Q: What does DFT-PBE give for trigonal CaCdZnS3 [P3m1, no. 156] (+2% biaxial strain in the (0001) plane, other dimensions held)?
A: The theoretical Eg (direct) is 1.484 eV.

Q: What does DFT-PBE give for In4AsPSb2 [Pm]?
A: The volume per atom is 32.0 Å^3/atom.

Task: estimate the DFT-PBE result for trigonal HfZrSnS6 [P3m1, no. 156].
Answer: electron effective mass 0.54 m₀

Task: estimate the DFT-PBEsol result for a sheet of BiSb3Te6.
Answer: electron affinity χ 4.52 eV

Measurements on Al (Fm-3m) find a Debye temperature of 420 K (cubic).
Task: estimate the PET-MAD-S 1.6 (machine-learned potential) result for cubic Al [Fm-3m, no. 225].
Answer: ΘD (elastic) 442.4 K

Task: estimate the DFT-HSE06 result for an isolated sheet of WMoS2Se2 (+1.6% uniaxial strain along a shortest lattice vector).
Answer: electron affinity χ 3.97 eV

Task: estimate the DFT-PBEsol result for tetragonal Ti2Rh5Co2Al5 [P4mm, no. 99].
Answer: unit-cell parameter a 2.943 Å, lattice constant c 21.05 Å, mass per unit volume 7.857 g/cm^3 and mean distance to the closest neighbouring atom 2.543 Å

Task: estimate the DFT-PBEsol result for cubic BaCaNb2O6 [Fm-3m, no. 225].
Answer: mean density of states in a window of roughly ±0.2 eV centred on EF 0.251 states/eV per atom, Voigt–Reuss–Hill shear modulus 85.17 GPa, Hill Young's modulus EH 222.3 GPa, single-crystal elastic constant C11 369.5 GPa, single-crystal elastic constant C12 100.5 GPa and single-crystal elastic constant C44 62.19 GPa

When HgS (F-43m) is measured, the volume is 25.05 Å³/atom (diffraction).
Task: estimate the rev-vdW-DF2 result for wurtzite HgS [P63mc, no. 186].
Answer: volume per atom 26.4 Å^3/atom

Task: estimate the DFT-PBEsol result for tetragonal HfZrV2O8 [P422, no. 89].
Answer: mass per unit volume 6.770 g/cm^3, mean distance to the closest neighbouring atom 1.883 Å, unit-cell parameter a 5.049 Å, lattice constant c 4.807 Å and avg. NN distance at the V site (4 neighbors) 1.824 Å

Q: What does DFT-PBE give for orthorhombic Cd3SeTe2 [Imm2, no. 44] (on the lattice of Hg3SeTe2)?
A: The ΘD (elastic) is 165.1 K.

Task: estimate the DFT-PBEsol result for Ti5CN4 [C2/m] (-1% biaxial strain in the (001) plane).
Answer: volume per atom 9.3 Å^3/atom

Q: What does PBE+U give for monoclinic NaVW2O8 [P2/c, no. 13]?
A: The E_form is -2.31 eV per atom.

Task: estimate the AM05 result for cubic Cs3LuBr6 [Fm-3m, no. 225].
Answer: theoretical band-gap energy 4.19 eV

Task: estimate the DFT-PBEsol result for hexagonal MoRu2Co [P-6m2, no. 187].
Answer: mean density of states in a window of roughly ±0.2 eV centred on EF 1.105 states/eV per atom, spin polarization ratio near the Fermi energy 1.04 %, largest on-site spin moment 1.185 Bohr magnetons, unscreened plasma energy averaged over polarisation directions 6.297 eV, bare in-plane plasma frequency ωp,ab 6.507 eV and ħω_p,c 5.854 eV

Q: What does DFT-PBE give for 2H-GaAs (-3% biaxial strain in the (0001) plane)?
A: The lowest zone-center optical phonon frequency (negative if imaginary) is 54.32 cm-1.

Q: What does DFT-PBEsol give for orthorhombic HfNbO4 [Pmn21, no. 31]?
A: The mass per unit volume is 4.685 g/cm^3, the mean distance to the closest neighbouring atom is 1.948 Å, the unit-cell parameter a is 3.970 Å, the b lattice parameter is 6.323 Å, the lattice constant c is 9.472 Å and the avg. NN distance at the Nb site (5 neighbors) is 1.981 Å.

Q: What does DFT-PBEsol give for tetragonal PbSnCdSe3 [I4mm, no. 107]?
A: The mean density of states in a window of roughly ±0.2 eV centred on EF is 0.069 states/eV per atom.

Task: estimate the DFT (LDA) result for CdI2-type MgI2 (-2% biaxial strain in the (0001) plane).
Answer: direction-averaged hole mass mh (harmonic mean) 0.611 m₀, strain energy 5.178 meV/atom and average in-plane normal stress (+ tensile, − compressive) -1.374 GPa

Q: What does SevenNet-l3i5 (machine-learned potential) give for tetragonal VCoB2 [I-4m2, no. 119]?
A: The lowest zone-center optical phonon frequency (negative if imaginary) is 131.0 cm-1.

As measured, Zr2N2S (P63/mmc) has a = 3.611, c = 12.818 Å (diffraction).
Q: What does DFT-PBEsol give for beta-Zr2N2S?
A: The unit-cell parameter a is 3.593 Å, the lattice constant c is 12.71 Å, the mass per unit volume is 5.667 g/cm^3, the mean distance to the closest neighbouring atom is 2.255 Å, the shortest S nearest-neighbour distance is 2.794 Å and the distance from sulfur to the furthest atom in its first coordination sphere is 3.105 Å.

Task: estimate the DFT-PBEsol result for monoclinic Al6AsSb5 [Pm, no. 6].
Answer: volume per atom 28.2 Å^3/atom

Task: estimate the DFT-PBE result for monoclinic Ni8GeSi3 [Pm, no. 6].
Answer: volume per atom 11.3 Å^3/atom

Q: What does DFT-PBEsol give for tetragonal BaPd2CSe [P4mm, no. 99]?
A: The unit-cell parameter a is 3.865 Å, the lattice constant c is 6.302 Å, the mass per unit volume is 7.781 g/cm^3, the mean distance to the closest neighbouring atom is 2.465 Å, the shortest Ba nearest-neighbour distance is 3.188 Å and the distance from barium to the furthest atom in its first coordination sphere is 3.330 Å.

In the lab, unstrained LaAlO3 (R-3c) shows a band gap of 5.6 eV (single crystal, optical measurement).
Q: What does HSE06@PBE give for cubic LaAlO3 [Pm-3m] (+2.4% biaxial strain in the (111) plane)?
A: The theoretical Eg (direct) is 5.123 eV.

Task: estimate the MACE-MPA-0 (machine-learned potential) result for tetragonal Sr2PbNbO6 [P4mm, no. 99] (remark: without LO-TO splitting).
Answer: top zone-centre optical mode 759 cm-1

Task: estimate the DFT-r2SCAN result for an isolated sheet of TaPtS4 (+4.5% biaxial strain in its plane).
Answer: lowest zone-center optical phonon frequency (negative if imaginary) -62.16 cm-1

Task: estimate the DFT-PBEsol result for tetragonal CsKMgSe2 [P-4m2, no. 115].
Answer: lowest zone-center optical phonon frequency (negative if imaginary) 53.81 cm-1, mean electronic dielectric constant ε∞ 4.572 and long-wavelength index of refraction (isotropic average) 2.138

Q: What does DFT-PBE give for orthorhombic HfTa3C4 [Pmmm, no. 47]?
A: The volume per atom is 11.5 Å^3/atom.

Task: estimate the DFT-PBE result for an isolated sheet of SnBiSbTe4 (+1% uniaxial strain in its plane, at right angles to a shortest lattice vector).
Answer: electron affinity χ 4.41 eV

Task: estimate the DFT-PBE result for In3Al2As5 [Cm] (+3% biaxial strain in the (100) plane, other dimensions held).
Answer: strain energy 18.66 meV/atom and average in-plane normal stress (+ tensile, − compressive) 3.455 GPa

Q: What does DFT-PBEsol give for tetragonal Cs2MgH2F2 [I4/mmm, no. 139] (-3% uniaxial strain along [001])?
A: The strain energy is 2.197 meV/atom and the uniaxial normal stress (compression negative) is -1.154 GPa.